## hexagonal molybdenum phosphide, (0001) biaxial strain, ε = -1.5%
PET-MAD-S 1.6 (machine-learned potential) results
average volume per atom: 14.1 A^3/atom
experiment: unstrained MoP (P-6m2): volume 14.35 Å³/atom (diffraction)

## carbon dioxide (CO$_2$) (Ima2, orthorhombic), (010) biaxial strain, ε = -1%
PBE+D3(BJ) results
average volume per atom: 9.2 A^3/atom
experiment: unstrained CO2 (Pa-3): volume 14.82 Å³/atom (150 K, diffraction)

## C$_2$SiTa (P6$_3$mc, hexagonal)
DFT (PBEsol) results
average volume per atom: 12.2 A^3/atom

## YScB2N4 (P2/m)
DFT-LDA results
average volume per atom: 9.6 A^3/atom

## lead metastannate (PbSnO$_3$) (P4mm, tetragonal)
DFT-LDA results
average volume per atom: 13.2 A^3/atom
experiment: PbSnO3 (Fd-3m): volume 15.39 Å³/atom (diffraction)

## As$_2$NaSn$_2$ (R$\bar{3}$m, rhombohedral), pressurized to 2 GPa
DFT (PBEsol) results
average volume per atom: 24.3 A^3/atom
experiment: As2NaSn2 (R-3m) at ambient pressure: volume 25.55 Å³/atom (diffraction)

## CsRbCl2 (P4/mmm)
PBE+D3(BJ) results
average volume per atom: 33.4 A^3/atom

## Sr3ZrOsO7 (I4mm)
SevenNet-0 (machine-learned potential) results
average volume per atom: 14.7 A^3/atom

## YCrO3 (R-3c)
SevenNet-0 (machine-learned potential) results
average volume per atom: 11.4 A^3/atom

## AlBNAs (P-6m2)
PBE+D3(BJ) results
average volume per atom: 14.9 A^3/atom

## cubic perovskite yttrium orthoaluminate, pressurized to 10 GPa
DFT-LDA results
average volume per atom: 9.3 A^3/atom
experiment: YAlO3 (P63/mmc) at ambient pressure: volume 12.34 Å³/atom (diffraction)

## SnC7 (Pmm2), at 2 GPa
PET-MAD-S 1.6 (machine-learned potential) results
average volume per atom: 7.7 A^3/atom

## epsilon-iron, -1.5% uniaxial deformation along [11$\bar{2}$0]
PW91 results
remark: doubtful
average volume per atom: 10.2 A^3/atom
experiment: unstrained Fe (Im-3m): volume 11.78 Å³/atom (diffraction)

## BrClN$_2$Zr$_2$ (Pmm2, orthorhombic), (001) biaxial strain, ε = +0.8%
PBE+D3(BJ) results
average volume per atom: 20.6 A^3/atom

## NiSiTa (F$\bar{4}$3m, cubic)
DFT (PBEsol) results
average volume per atom: 14.7 A^3/atom

## CoFe2O4 (Fd-3m), +1% biaxial strain in the (001) plane
DFT (PBEsol) results
average volume per atom: 9.2 A^3/atom